[RPA@PBEsol] NiRu2Ti in I-4m2 (remark: doubtful: it includes the strain energy of another functional's geometry): heat of formation = -0.2 eV atom⁻¹
[r2SCAN meta-GGA] Zr2Si in I4/mcm: mean atomic volume = 19 Å³/atom; vs lab value: volume 19.39 Å³/atom (diffraction)
[HSE06 hybrid DFT] Co4TaSi5 in P4/mmm (remark: without LO-TO splitting): highest phonon wavenumber at q = 0 (without LO–TO splitting) = 453 cm^-1
[r2SCAN+SOC] AlAg7 in Fm-3m: heat of formation = 0.0 eV atom⁻¹